{"compound": "WMoCSi", "space_group": "P3m1", "method": "PBEsol", "lattice constant a [Å]": 2.964, "c [Å]": 6.505}
{"compound": "Al3InSbAs3", "space_group": "R3m", "method": "MACE-MPA-0 (machine-learned potential)", "volume [Å³/atom]": 26.2}
{"compound": "L12-ordered Fe3Pt", "system": "(111) face, t_film = 4.2 Å", "method": "revPBE", "D(E) averaged from about 0.2 eV below to about 0.2 eV above E_F [states/eV per atom]": 1.143, "spin polarization near the Fermi level [%]": -59.69, "largest atomic spin magnetic moment [μB]": 2.932}
{"compound": "tetradymite-type Bi2Se2Te", "system": "2D sheet, 2 monolayers", "method": "PBEsol", "ionization potential [eV]": 5.35}
{"compound": "WN", "space_group": "P63/mmc", "method": "PBEsol", "lattice constant a [Å]": 2.835, "c [Å]": 11.51}
{"compound": "alpha-Sn", "system": "neutral Cu interstitial defect, relative to the pure elements, supercell of 32 atoms", "method": "PBE+D3(BJ)", "remark": "doubtful", "energy of formation [eV]": 1.50}
{"compound": "Pd2Pt2GeSi3", "space_group": "Pm", "method": "PBE", "remark": "doubtful: the average over energy may be far from the value at the Fermi level itself, and can even change the other way", "D(E) averaged from about 0.4 eV below to about 0.4 eV above E_F [states/eV per atom]": 0.273}
{"compound": "In2GaSbAs2", "space_group": "P3m1", "system": "(11-20) face, t_film = 8.6 Å", "method": "PBEsol", "mean nearest-neighbour distance [Å]": 2.580, "slab thickness between the outermost nuclei [Å]": 7.643, "shortest interatomic distance [Å]": 2.463}
{"compound": "In4GaP2As3", "space_group": "R3m", "system": "(11-20) face, t_film = 8.4 Å", "method": "PBEsol", "CBM depth below vacuum [eV]": 4.00}
{"compound": "Ga2AlP2As", "space_group": "P3m1", "system": "(11-20) face, t_film = 7.8 Å", "method": "GLLB-SC", "calculated direct band gap [eV]": 2.549}
{"compound": "CuAl2-type Zr2Fe", "system": "(101) face, t_film = 6.3 Å", "method": "PBEsol", "D(E) averaged from about 0.2 eV below to about 0.2 eV above E_F [states/eV per atom]": 1.336}
{"compound": "La5Sb3", "space_group": "P63/mcm", "system": "Zr replacing La (8-fold site), 1/20 substitution", "method": "LDA", "D(E) averaged from about 0.4 eV below to about 0.4 eV above E_F [states/eV per atom]": 1.018}
{"compound": "Ge2Sb4SeTe7", "space_group": "Cm", "method": "optB88-vdW", "remark": "doubtful: the gap is so narrow that the bands may be inverted", "orientationally averaged effective hole mass (harmonic average) [m_e]": 0.155}
{"compound": "rock-salt PbTe", "space_group": "Fm-3m", "system": "(001) surface, 16.1 Å film", "measured": "PbTe (Fm-3m): ionisation energy 5 eV (photoemission threshold)", "method": "HSEsol", "ionization potential [eV]": 4.90}
{"compound": "AgBiAsI", "space_group": "R3m", "system": "neutral Bi antisite on the I site, 28 atoms per supercell", "method": "PBE", "average outward movement of the atoms coordinating the defect site [Å]": -0.138, "displacement d_max of the most displaced host atom [Å]": 0.248}
{"compound": "GaAlO3", "space_group": "R-3", "system": "(11-20) surface, 9.8 Å film", "method": "PBE", "CBM depth below vacuum [eV]": 4.68}
{"compound": "zinc blende InP", "space_group": "F-43m", "measured": "volume 25.27 Å³/atom (diffraction)", "method": "r2SCAN", "volume [Å³/atom]": 25.8}
{"compound": "In2PN", "space_group": "P-4m2", "method": "AM05", "remark": "doubtful", "shear modulus (VRH average) [GPa]": 35.42, "Young's modulus (Voigt–Reuss–Hill average) [GPa]": 93.25, "Poisson's ratio ν_H in the Hill approximation": 0.316, "polycrystalline longitudinal sound velocity [km/s]": 4.872, "polycrystalline shear wave velocity [km/s]": 2.525, "θ_D from the mean sound velocity [K]": 307.3}
{"compound": "Hg2MgSeTe2", "space_group": "I-4m2", "system": "(100) face, t_film = 9.2 Å", "method": "HSE06", "ionization potential [eV]": 5.82}
{"compound": "PtAu", "space_group": "R-3m", "system": "(10-10) face, t_film = 4.9 Å", "method": "PBE", "D(E) averaged from about 0.2 eV below to about 0.2 eV above E_F [states/eV per atom]": 1.002}
{"compound": "Mg2ZnO3", "space_group": "Immm", "system": "(001) face, t_film = 13.6 Å", "method": "PBE+D3(BJ)", "remark": "doubtful: it includes the strain energy of another functional's geometry", "surface energy γ [J/m^2]": 2.49}
{"compound": "CuAl4", "space_group": "Immm", "method": "PET-MAD-S 1.6 (machine-learned potential)", "volume [Å³/atom]": 14.8}
{"compound": "Li2TaNbO6", "space_group": "R-3", "system": "(11-20) face, t_film = 7.7 Å", "method": "r2SCAN", "mean nearest-neighbour distance [Å]": 1.918, "slab thickness between the outermost nuclei [Å]": 7.346, "shortest interatomic distance [Å]": 1.765}
{"compound": "CeMn2Ge2", "space_group": "I4/mmm", "system": "neutral vacancy on the Ce sublattice, relative to the pure elements, supercell of 25 atoms", "method": "PBEsol", "energy of formation [eV]": 4.00}